crystal & symmetry & system & method & remark & result & experiment \\
\hline
hcp Sc & P63/mmc & - & PET-MAD-S 1.6 (machine-learned potential) & - & single-crystal elastic constant C44 34.94 GPa; VRH Poisson's ratio 0.208; polycrystalline longitudinal sound velocity 5.649 km s⁻¹; polycrystalline transverse sound velocity 3.430 km s⁻¹; θ$_D$ from the mean sound velocity 384.7 K & C44 27.7 GPa (295 K, measured values compiled by Hearmon), Poisson's ratio 0.279 (polycrystal, 295 K), longitudinal speed of sound 5.57 km/s, transverse speed of sound 3.07 km/s, Debye temperature 345 K (calorimetric) \\
cubic Au & No. 225 & - & revPBE & - & single-crystal elastic constant C44 23.36 GPa; VRH Poisson's ratio 0.437; polycrystalline longitudinal sound velocity 2.883 km s⁻¹; polycrystalline transverse sound velocity 0.964 km s⁻¹; θ$_D$ from the mean sound velocity 123.9 K & C44 42 GPa (fcc, 298 K), Poisson's ratio 0.44 (polycrystal, 295 K), longitudinal speed of sound 3281 m/s (fcc, 293 K), transverse speed of sound 1.2 km/s (polycrystal, 295 K), Debye temperature 162 K (calorimetric, limit T to 0 K) \\
tetragonal Fe$_6$PdNi & No. 123 & - & PET-OMat-S (machine-learned potential) & doubtful: it relaxed to a cell whose proportions differ from the given one's by over 8% & single-crystal elastic constant C44 96.53 GPa; VRH Poisson's ratio 0.369; polycrystalline longitudinal sound velocity 4.855 km s⁻¹; polycrystalline transverse sound velocity 2.212 km s⁻¹; θ$_D$ from the mean sound velocity 322.3 K & - \\
rhombohedral ScInGa$_2$O$_6$ & No. 146 & - & SevenNet-l3i5 (machine-learned potential) & - & single-crystal elastic constant C44 65.08 GPa; VRH Poisson's ratio 0.322; polycrystalline longitudinal sound velocity 6.878 km s⁻¹; polycrystalline transverse sound velocity 3.522 km s⁻¹; θ$_D$ from the mean sound velocity 523.1 K & - \\
RbLi2Sb & Fm-3m & - & PBE+D4 & - & single-crystal elastic constant C44 0.47 GPa; VRH Poisson's ratio 0.390 & - \\
2H-AlP & - & - & CHGNet 0.3.0 (machine-learned potential) & - & single-crystal elastic constant C44 8.05 GPa; VRH Poisson's ratio 0.451; hardness (Vickers, empirical estimate) 1.249 GPa; polycrystalline longitudinal sound velocity 6.351 km s⁻¹; polycrystalline transverse sound velocity 1.896 km s⁻¹; θ$_D$ from the mean sound velocity 233.5 K & AlP (F-43m): Debye temperature 687 K (300 K); AlP (zincblende, F-43m): Vickers hardness 9.4 GPa \\
hexagonal Y$_5$Si$_3$Ge & No. 193 & - & PBE & - & single-crystal elastic constant C44 44.63 GPa; VRH Poisson's ratio 0.264; polycrystalline longitudinal sound velocity 5.139 km s⁻¹; polycrystalline transverse sound velocity 2.911 km s⁻¹; θ$_D$ from the mean sound velocity 336.8 K & - \\
Ni2PBr & P-4m2 & - & PET-OMat-S (machine-learned potential) & - & single-crystal elastic constant C44 6.07 GPa; VRH Poisson's ratio 0.408; polycrystalline longitudinal sound velocity 4.024 km s⁻¹; polycrystalline transverse sound velocity 1.586 km s⁻¹; θ$_D$ from the mean sound velocity 206.0 K & - \\
tetragonal HfRuPtSi$_2$ & No. 119 & - & PET-OMat-S (machine-learned potential) & - & single-crystal elastic constant C44 68.30 GPa; VRH Poisson's ratio 0.314; polycrystalline longitudinal sound velocity 5.238 km s⁻¹; polycrystalline transverse sound velocity 2.727 km s⁻¹; θ$_D$ from the mean sound velocity 363.1 K & - \\
rhombohedral Na$_2$Li$_2$TeSe & No. 160 & - & SevenNet-0 (machine-learned potential) & - & single-crystal elastic constant C44 12.66 GPa & - \\
rhombohedral ZnGeN$_2$ & No. 160 & - & PBE & - & single-crystal elastic constant C44 67.57 GPa & - \\
cubic ScNiAs & No. 216 & - & LDA & - & single-crystal elastic constant C44 83.40 GPa; VRH Poisson's ratio 0.261; polycrystalline longitudinal sound velocity 6.215 km s⁻¹; polycrystalline transverse sound velocity 3.533 km s⁻¹; θ$_D$ from the mean sound velocity 469.5 K & - \\
tetragonal NbVO$_4$ & No. 109 & - & PET-OMat-S (machine-learned potential) & - & single-crystal elastic constant C44 60.98 GPa; VRH Poisson's ratio 0.326; polycrystalline longitudinal sound velocity 7.737 km s⁻¹; polycrystalline transverse sound velocity 3.931 km s⁻¹; θ$_D$ from the mean sound velocity 578.7 K & - \\
Pt & Fm-3m & - & PBEsol & - & single-crystal elastic constant C44 78.18 GPa; VRH Poisson's ratio 0.395; polycrystalline longitudinal sound velocity 4.184 km s⁻¹; polycrystalline transverse sound velocity 1.744 km s⁻¹; θ$_D$ from the mean sound velocity 238.1 K & C44 77 GPa (extrapolated to 0 K), Poisson's ratio 0.39 (298 K, annealed), longitudinal speed of sound 3.96 km/s (298 K), transverse speed of sound 1730 m/s (293 K), Debye temperature 240 K (compiled low-temperature limit) \\
rhombohedral InGa$_3$AlP$_5$ & No. 160 & - & PET-OMat-S (machine-learned potential) & - & single-crystal elastic constant C44 38.79 GPa; VRH Poisson's ratio 0.250; hardness (Vickers, empirical estimate) 6.578 GPa; polycrystalline longitudinal sound velocity 5.841 km s⁻¹; polycrystalline transverse sound velocity 3.373 km s⁻¹; θ$_D$ from the mean sound velocity 398.2 K & - \\
trigonal LuInGa$_2$O$_6$ & No. 164 & - & MACE-MPA-0 (machine-learned potential) & - & single-crystal elastic constant C44 100.5 GPa; VRH Poisson's ratio 0.308; polycrystalline longitudinal sound velocity 6.047 km s⁻¹; polycrystalline transverse sound velocity 3.186 km s⁻¹; θ$_D$ from the mean sound velocity 462.6 K & - \\
rhombohedral BiSbSTe$_2$ & No. 160 & - & SevenNet-0+D3(BJ) (machine-learned potential) & - & single-crystal elastic constant C44 11.63 GPa; VRH Poisson's ratio 0.387 & - \\
trigonal Ga$_2$AlP$_2$Sb & No. 156 & in the Ga$_2$AlAs$_2$Sb lattice & PBEsol & - & single-crystal elastic constant C44 33.83 GPa; VRH Poisson's ratio 0.202; polycrystalline longitudinal sound velocity 4.974 km s⁻¹; polycrystalline transverse sound velocity 3.039 km s⁻¹; θ$_D$ from the mean sound velocity 342.9 K & - \\
rhombohedral GaBN$_2$ & No. 160 & - & PET-OMAD-S (machine-learned potential) & - & single-crystal elastic constant C44 137.3 GPa; VRH Poisson's ratio 0.264; hardness (Vickers, empirical estimate) 20.50 GPa; polycrystalline longitudinal sound velocity 8.973 km s⁻¹; polycrystalline transverse sound velocity 5.081 km s⁻¹; θ$_D$ from the mean sound velocity 822.0 K & - \\
trigonal Al$_4$TeSe$_2$S & No. 156 & - & PET-OMat-S+D3(BJ) (machine-learned potential) & - & single-crystal elastic constant C44 8.23 GPa & - \\
tetragonal RhAuBi$_4$ & No. 97 & - & MACE-MPA-0 (machine-learned potential) & - & single-crystal elastic constant C44 5.87 GPa; VRH Poisson's ratio 0.432; polycrystalline longitudinal sound velocity 2.615 km s⁻¹; polycrystalline transverse sound velocity 0.903 km s⁻¹; θ$_D$ from the mean sound velocity 103.9 K & - \\
tetragonal TaW$_2$Nb$_2$ & No. 139 & - & MACE-MPA-0 (machine-learned potential) & - & single-crystal elastic constant C44 39.00 GPa & - \\
tetragonal HfZrGe$_2$O$_8$ & No. 82 & - & SevenNet-0+D3(BJ) (machine-learned potential) & - & single-crystal elastic constant C44 70.95 GPa; VRH Poisson's ratio 0.333; polycrystalline longitudinal sound velocity 6.811 km s⁻¹; polycrystalline transverse sound velocity 3.409 km s⁻¹; θ$_D$ from the mean sound velocity 519.7 K & - \\
tetragonal Ca$_6$N$_2$PSb & No. 123 & - & PET-OMat-S (machine-learned potential) & - & single-crystal elastic constant C44 47.93 GPa & - \\
tetragonal Ca$_2$Pb$_3$Ga$_3$ & No. 115 & - & PET-MAD-S 1.6 (machine-learned potential) & - & single-crystal elastic constant C44 13.48 GPa & - \\
CuAlO2 & P3m1 & - & MACE-MPA-0 (machine-learned potential) & - & single-crystal elastic constant C44 24.49 GPa; VRH Poisson's ratio 0.327; polycrystalline longitudinal sound velocity 5.638 km s⁻¹; polycrystalline transverse sound velocity 2.858 km s⁻¹; θ$_D$ from the mean sound velocity 420.3 K & - \\
LuIn2Ge & P4/mmm & - & PET-MAD-S 1.6 (machine-learned potential) & - & single-crystal elastic constant C44 24.33 GPa; VRH Poisson's ratio 0.313; polycrystalline longitudinal sound velocity 3.438 km s⁻¹; polycrystalline transverse sound velocity 1.795 km s⁻¹; θ$_D$ from the mean sound velocity 213.7 K & - \\
hexagonal In$_2$GaAlSe$_6$ & No. 187 & - & PBEsol & doubtful & single-crystal elastic constant C44 29.48 GPa; VRH Poisson's ratio 0.364; polycrystalline longitudinal sound velocity 4.072 km s⁻¹; polycrystalline transverse sound velocity 1.883 km s⁻¹; θ$_D$ from the mean sound velocity 217.9 K & - \\
trigonal CoNiCu & No. 156 & - & SevenNet-0 (machine-learned potential) & - & single-crystal elastic constant C44 35.44 GPa; VRH Poisson's ratio 0.366; polycrystalline longitudinal sound velocity 5.151 km s⁻¹; polycrystalline transverse sound velocity 2.365 km s⁻¹; θ$_D$ from the mean sound velocity 353.7 K & - \\
trigonal Fe$_3$MnPtNi & No. 156 & - & MACE-MPA-0 (machine-learned potential) & - & single-crystal elastic constant C44 47.27 GPa; VRH Poisson's ratio 0.344; polycrystalline longitudinal sound velocity 4.758 km s⁻¹; polycrystalline transverse sound velocity 2.319 km s⁻¹; θ$_D$ from the mean sound velocity 333.4 K & - \\
trigonal Cd$_2$PI & No. 156 & - & PET-OMAD-S (machine-learned potential) & - & single-crystal elastic constant C44 6.13 GPa; VRH Poisson's ratio 0.328 & - \\
Al3PAs2 & I-4m2 & - & PET-OMat-S (machine-learned potential) & - & single-crystal elastic constant C44 53.11 GPa; VRH Poisson's ratio 0.258; hardness (Vickers, empirical estimate) 6.257 GPa; polycrystalline longitudinal sound velocity 6.297 km s⁻¹; polycrystalline transverse sound velocity 3.596 km s⁻¹; θ$_D$ from the mean sound velocity 420.7 K & - \\